Simulation summary

- Al5Mn2 in R-3m, substitutional vanadium impurity at the manganese site, 1 in 8: GGA-PBEsol unit-cell edge length a 4.194 Å, c lattice constant 18.68 Å, avg. dopant–NN distance (11 neighbors) 2.647 Å, relative change in volume per atom 1.472 %
- MoZrTe4 in Cm, two-dimensional (2D) nanosheet, 1 layer: r²SCAN (remark: doubtful: it includes the strain energy of another functional's geometry) enthalpy of formation -0.51 eV/atom
- PuSe in Fm-3m: rMS-RPBEl net spin moment 2.92 μB/atom
- Zn4AgLa5(110) in P4/mmm, 10.5 Å film: HSE12s calculated VBM–CBM gap 0.00 eV
- Bi3Se4 in R-3m, substitutional tin impurity at the bismuth site (site 2 of 2), 1 in 12: HSE06+D3(BJ) density of states N(E) averaged over approximately EF ± 0.4 eV 0.285 states/eV per atom
- La3Cu4Zn7 in C2/m, neutral La vacancy (site 1 of 2), 28-atom cell, from the pure elements: r2SCAN+SOC (remark: doubtful: it includes the strain energy of another functional's geometry) formation energy 2.74 eV
- chalcopyrite GaAgSe2 in I-42d: DFT-LDA calculated ε(lowest unoccupied) − ε(highest occupied) 0.140 eV
- RuSr2NaO6 in P21/c, neutral sodium-on-ruthenium antisite defect, 40-atom cell: GGA-PBEsol calculated ε(lowest unoccupied) − ε(highest occupied) 0.000 eV
- Heusler Co2TiGe(110), 4.1 Å film: GGA-PBEsol mean NN distance 2.322 Å, film thickness (nucleus to nucleus) 2.152 Å, shortest interatomic distance 2.290 Å
- Pt2Si in P31m, Sn substituting for Pt (11-fold site), 1 in 18: optB86b-vdW (remark: doubtful: it includes the strain energy of another functional's geometry) substitution energy 1.59 eV
- ordered Sn0.1Ge0.2Si0.7 in Imm2, neutral silicon-on-tin antisite defect, 50-atom cell, from the pure elements: GGA-PBEsol formation energy -0.41 eV
- Sc5Sb3S in P-31m, substitutional phosphorus impurity at the sulfur site, 1 in 6: HSE substitution energy 1.11 eV
- ZnPd2Pt5 in C2/m, neutral platinum monovacancy (next to 4 Pd, 6 Pt and 2 Zn), 32-atom cell, from the pure elements: r²SCAN formation energy 1.49 eV
- GaTa2C MAX phase, substitutional lead impurity at the tantalum site, 1 in 16: r²SCAN unit-cell edge length a 3.125 Å, c lattice constant 13.77 Å, avg. dopant–NN distance (3 neighbors) 2.665 Å, relative change in volume per atom 2.806 %
- V2KCl6 in P-31m: SevenNet-0 (machine-learned potential) enthalpy of formation -1.51 eV/atom
- AlCu2Y3(110) in P4/mmm, 4.9 Å film: HSE workfunction 3.16 eV
- CoBaF6 in R-3m: GGA-PBEsol net spin moment 0.12 μB/atom
- Al5Ni4Ru in P4/m: MACE-MPA-0 (machine-learned potential) elastic stiffness constant C44 113.4 GPa, polycrystalline Poisson's ratio ν (Hill average) 0.300, vL (polycrystal) 6.651 km/s, vt (polycrystal) 3.555 km/s, elastic Debye temperature θD 510.8 K
- NiCo3Mn4(100) in I4/mmm, 6.0 Å film: GGA-PBEsol γ_surf 2.62 J m⁻²
- Ni5Fe(110) in P4/mmm, 3.5 Å film: EAM (force field) γ_surf 1.85 J m⁻²
- SnPd2 in Pnma: r²SCAN unit-cell edge length a 5.669 Å, b lattice parameter 4.368 Å, c lattice constant 8.169 Å, mass density 10.89 g/cc, mean NN distance 2.701 Å, shortest interatomic distance 2.688 Å [expt.: a = 5.65, b = 4.31, c = 8.12 Å (on the paper's own axes), density 11.08 g/cm³ (paolovite, calculated from cell, X-ray)]
- CuInSn in R-3m, (11-20) surface, 6.7 Å film: MS0 (remark: doubtful: it includes the strain energy of another functional's geometry) γ_surf 0.73 J m⁻²
- FeZr3(110) in P4/mmm, 4.5 Å film: GGA-PBEsol (remark: doubtful) maximum atom-resolved spin moment 0.217 Bohr magnetons
- LaSbO4 in I41/a: GGA-PBEsol electron effective mass 0.45 m0
- A15 AuV3, substitutional molybdenum impurity at the gold site, 1 in 8: GGA-PBEsol substitution energy -0.20 eV
- ordered La2Pt3Zn0.5Hg0.5Sn4 in I-42m: SCAN (remark: doubtful: it includes the strain energy of another functional's geometry) enthalpy of formation -0.98 eV/atom
- WNbTa2C4(110) in P4mm, 11.1 Å film: HSE density of states N(E) averaged over approximately EF ± 0.2 eV 0.339 states/eV per atom
- In2Sb4O8BrCl in I4/mmm: HSE12 calculated VBM–CBM gap 2.04 eV
- MgCd3ZnS3Se2 in Cm: HSE mass density 4.513 g/cc, mean NN distance 2.478 Å, unit-cell edge length a 13.75 Å, b lattice parameter 4.129 Å, c lattice constant 10.15 Å, lattice angle β of the conventional cell 119.6 degrees
- InKO2 in R-3m, substitutional zinc impurity at the indium site, 1 in 7: DD-RSH-CAM calculated largest gap near EF 3.578 eV, calculated ε(lowest unoccupied) − ε(highest occupied) 0.000 eV, net μ_spin per cell 1 Bohr magnetons, maximum atom-resolved spin moment 0.189 Bohr magnetons
- Ga2Ni5Fe in I4/mmm: r²SCAN density of states N(E) averaged over approximately EF ± 0.2 eV 0.682 states/eV per atom, spin polarisation in the vicinity of the Fermi level -48.82 %, maximum atom-resolved spin moment 3.264 Bohr magnetons
- NiCo2Fe in R3m: PET-OMat-S (machine-learned potential) incompressibility 171 GPa